cubic Na3Sb [Fm-3m] (+1% uniaxial strain along [001]) was studied in DFT-PBEsol, where its volume equals 26 Å³/atom. When unstrained Na3Sb (P63/mmc) is measured, the volume is 29.48 Å³/atom (diffraction).

Al1 Mn3 [No. 225] was studied in PBEsol+DMFT (remark: not the ground state), where its largest lasting moment of a d shell in the paramagnet equals 2.870 μB and its largest instantaneous moment of a d shell equals 3.232 μB.

HfV2S3Se3 [P3m1] was studied in r²SCAN+D3(BJ), where its volume equals 21 Å³/atom.

C1 In1 Ta1 Ti1 [No. 186] was studied in LAK, where its formation energy equals -0.6 eV/atom.

Within PET-OMAD-S (machine-learned potential), AgBGeO4 [I-4] is found to have a volume of 12 Å³/atom.

ordered CaSe<sub>0.8</sub>Te<sub>0.2</sub> [No. 87] was studied in DFT-PBEsol, where its hole mass (harmonic mean over directions) equals 0.367 m_e, its shear modulus (Hill average) equals 32.28 GPa, its Young's modulus (Hill average) equals 79.42 GPa, its elastic constant C11 equals 104.1 GPa and its elastic constant C12 equals 26.05 GPa.

Within r²SCAN+D4, Cl6 K1 Mg1 P1 [No. 149] (under biaxial strain of +3.6% in the (10-10) plane, other dimensions fixed) is found to have a mean electronic relative permittivity of 2.924 and a long-wavelength refractive index (mean over directions) of 1.710.

Within DD-r²SCANH, ordered Hg<sub>0.2</sub>Zn<sub>0.8</sub>Te [No. 156] is found to have a computed smallest direct gap of 1.378 eV.

Ba2PdCuAl6 [R-3m] was studied in HISS, where its density of states within about 0.2 eV of the Fermi level equals 0.218 states/eV per atom.

Within DFT-HSE06, BaMgW2O8 [I-4m2] is found to have a density of 5.554 g/cm³, a mean distance to the nearest neighbour of 1.889 Å, a lattice constant a of 7.578 Å, a lattice constant c of 6.845 Å and a mean distance from the Mg site to its 8 nearest neighbours of 2.538 Å.

palladium diantimonide [No. 225] was studied in SevenNet-l3i5 (machine-learned potential), where its volume equals 25 Å³/atom. In experiments on PdSb2 (Pa-3), the volume is 22.45 Å³/atom (diffraction).

Mo1 N3 W2 [No. 155] was studied in PET-MAD-S 1.6 (machine-learned potential), where its volume equals 10 Å³/atom.

Within DFT-r2SCAN, K5LiO2Po [P4/mmm] (remark: without LO-TO splitting) is found to have a highest zone-center phonon of 796 cm-1.

Cu2 Pd2 Sn1 [No. 107] was studied in DFT (LDA), where its volume equals 14 Å³/atom.

bismuth orthoniobate [No. 36] ((001) in-plane biaxial strain of +2%) was studied in r²SCAN+D3(BJ), where its mean electronic relative permittivity equals 5.955 and its long-wavelength refractive index (mean over directions) equals 2.440.

GeSbAs2 [Cm] was studied in SG4 (remark: doubtful: it relaxed to a cell whose proportions differ from the given one's by over 8%), where its density of states within about 0.2 eV of the Fermi level equals 0.429 states/eV per atom and its mean Fermi velocity equals 9.956 10⁵ m/s.

Within DFT-PBEsol, Cu1 La1 Si1 [No. 194] is found to have a volume of 21 Å³/atom. As measured, Cu1 La1 Si1 (P63/mmc) has a volume of 21.41 Å³/atom (diffraction).

ZrTa5Pd2Zn4 [I4/mmm] was studied in DFT-PBEsol, where its volume equals 16 Å³/atom.

TiNiCo5 [P4/mmm] was studied in BEEF-vdW, where its magnetic moment equals 1.1 μB/atom.

Within WC, Bi1 Li2 Rb1 [No. 166] is found to have a bulk modulus of 15 GPa.

F6 Sr1 Zn2 [No. 12] was studied in DFT-r2SCAN (remark: without LO-TO splitting), where its highest zone-center phonon equals 468 cm-1.

YGaO2Se [P4mm] was studied in DFT (LDA), where its volume equals 16 Å³/atom.

Within DFT-PBEsol, Ag1 N2 Ti3 [No. 194] (remark: doubtful: the average over energy may be far from the value at the Fermi level itself, and can even change the other way) is found to have a density of states within about 0.4 eV of the Fermi level of 0.609 states/eV per atom.

Within PBEsol+U, LiNbO3-type magnesium titanium trioxide is found to have a hole mass (harmonic mean over directions) of 1.966 m_e.

C1 Si1 Sn1 [No. 164] (uniaxial [1-100] strain of +3%, laterally clamped) was studied in DFT-HSE06, where its lowest optical phonon at the zone centre (negative if imaginary) equals 77.65 cm⁻¹.

Within DFT-r2SCAN, Au1 Ca2 N1 [No. 166] is found to have an electron effective mass of 0.17 m_e.

Ta2 Ti1 W1 [No. 225] (same cell size and shape as Ta<sub>2</sub>WRu) was studied in DFT-r2SCAN (remark: doubtful), where its mean Fermi velocity equals 4.960 10⁵ m/s.

Within DFT (LDA), H4 Rb2 Zn1 [No. 139] is found to have a lowest optical phonon at the zone centre (negative if imaginary) of -103.6 cm⁻¹, a mean electronic relative permittivity of 5.072, a long-wavelength refractive index (mean over directions) of 2.252 and a birefringence (extraordinary less ordinary index) of -0.234.

Within r²SCAN+SOC, La2 Pt1 Te1 [No. 166] is found to have a computed band gap of 0.0 eV.

F6 Mg1 Zn2 [No. 162] (at p = 8 GPa) was studied in DD-RSH-CAM, where its computed smallest direct gap equals 12.47 eV.

Within rVV10, In1 Sn1 Te1 [No. 166] is found to have a volume of 38 Å³/atom.

Within MACE-MPA-0 (machine-learned potential), Sc3Se2S2 [C2/m] is found to have a bulk modulus of 57 GPa.